First-principles data

monoclinic aluminum niobate, +0.75% uniaxial deformation along [010] by GW (G₀W₀@HSE06) → calculated band-gap energy 6.17 eV
In2TiF6 (P-3m1), +2.4% uniaxial strain along [1-100], other dimensions held by PBEsol → calculated minimum direct energy gap 2.584 eV
cadmium gallate (R3m, no. 160) by r2SCAN+D3(BJ) → calculated minimum direct energy gap 1.517 eV [observed: CdGa2O4 (Fd-3m): band gap = 3.5 eV (powder, diffuse reflectance)]
WPt3S8 (C2/m) by r2SCAN+rVV10 → W-site bond length averaged over the 6 nearest neighbours 2.417 angstrom
intermetallic NiCo3Al4 (P4/mmm, no. 123) by PBEsol → formation energy -0.63 eV per atom
Ge3Hf4SiTi2 (Amm2, no. 38), -1.2% uniaxial deformation along [100] by r2SCAN → electronic DOS in a window of about ±0.2 eV centered on the Fermi energy 0.711 states/eV per atom, strain energy 1.426 meV per atom, uniaxial stress σ (positive in tension) -2.286 GPa
O7PRh3 (R3m, no. 160), keeping the Co3PO7 lattice by PBEsol → electronic DOS in a window of about ±0.4 eV centered on the Fermi energy 0.412 states/eV per atom
Ru4Rh3 (I4/mmm), on the lattice of Ru4Pt3 by PBEsol → electronic DOS in a window of about ±0.2 eV centered on the Fermi energy 1.138 states/eV per atom
Pd3Ni3Ag2AuIn6 (R3) by HSE06 → electronic DOS in a window of about ±0.4 eV centered on the Fermi energy 0.376 states/eV per atom
Sc3RuIr2Al3 (P-62m), -2.4% uniaxial strain along [0001] by PBEsol → average volume per atom 16.2 Å³/atom
Mn5Os (Amm2) by HSE06 → average volume per atom 10.9 Å³/atom
intermetallic Sc2ZrIn (P4/mmm, no. 123) by PET-OMat-S (machine-learned potential) → K0 67 GPa
B3CsS5 (P1, no. 1), +3% axial strain along [100] at fixed cross-section by PBEsol → conduction-band effective mass 1.14 m0
intermetallic Y5LiIn4 (P4/mmm, no. 123), at a pressure of 4 GPa by CHGNet 0.3.0 (machine-learned potential) (remark: doubtful: it relaxed to a cell whose proportions differ from the given one's by over 8%) → average volume per atom 24.7 Å³/atom
O12Pb2W2Y2Zn (R-3, no. 148) by PBEsol → calculated minimum direct energy gap 2.497 eV
yttrium disilicide (C2/m, no. 12) by PBEsol → average volume per atom 19.2 Å³/atom [observed: YSi2 (P6/mmm): volume = 17.53 Å³/atom (diffraction)]
vanadium gallium oxide VGaO2 (R-3m, no. 166) by mBEEF → electronic DOS in a window of about ±0.2 eV centered on the Fermi energy 0.666 states/eV per atom, ⟨vF⟩ 3.060 10⁵ m/s
NO2SrTa (Ima2, no. 46) by HSE06 → a 5.710 angstrom, unit cell dimension b 5.737 angstrom, lattice parameter c 7.970 angstrom, ρ 8.003 g/cm^3, mean distance to the closest neighbouring atom 2.123 angstrom, min. Sr–1NN distance 2.599 angstrom
Ag2CdO4Si (I-4, no. 82) by LDA → electronic DOS in a window of about ±0.2 eV centered on the Fermi energy 0.044 states/eV per atom
C14H9I (Pnma) by rVV10 (remark: doubtful) → conduction-band effective mass 1.91 m0
scandium indium lead chloride ScInPbCl6 (P312, no. 149) by r2SCAN → conduction-band effective mass 3.59 m0
B6Co21Sn2 (Fm-3m, no. 225) by MACE-MPA-0 (machine-learned potential) → formation energy -0.17 eV per atom
Al2Ga2S5Se (C2, no. 5) by HSE06 → a 10.69 angstrom, unit cell dimension b 6.113 angstrom, lattice parameter c 6.669 angstrom, ρ 3.966 g/cm^3, mean distance to the closest neighbouring atom 2.386 angstrom, conventional unit-cell parameter β 123.8 °
Cu3Mg2Si4Sr2Zn (Cm, no. 8) by r2SCAN → average volume per atom 18.6 Å³/atom
Ca2Cu (Pnma) by LDA → electronic DOS in a window of about ±0.4 eV centered on the Fermi energy 0.706 states/eV per atom
sodium platinum sulfide Na2PtS2 (Immm, no. 71), +0.8% uniaxial deformation along [010] by PBEsol → average volume per atom 19.8 Å³/atom
Rb4MoS4 (P-43m), +3.6% shear strain between [110] and [001] by PBEsol (remark: doubtful: the gap is so narrow that the bands may be inverted) → mh* (harmonic average over directions) 1.981 m0
Au2HgS2SnTe2 (Fmm2, no. 42) by SCAN+rVV10 → calculated band-gap energy 0.00 eV
AsBi3Se2Te4 (Imm2) by PBEsol → calculated band-gap energy 0.00 eV
La4P2SSb (P2/m, no. 10) by r2SCAN → S-site bond length averaged over the 6 nearest neighbours 3.111 angstrom
C3HfSiTi3 (R3m, no. 160), -0.5% uniaxial deformation along [0001] by HSE06 → calculated band-gap energy 0.00 eV
intermetallic TaIrCo2 (Amm2, no. 38) by MACE-MPA-0 (machine-learned potential) → lowest optical-branch frequency at the BZ center (negative for an imaginary mode) 79.34 cm^-1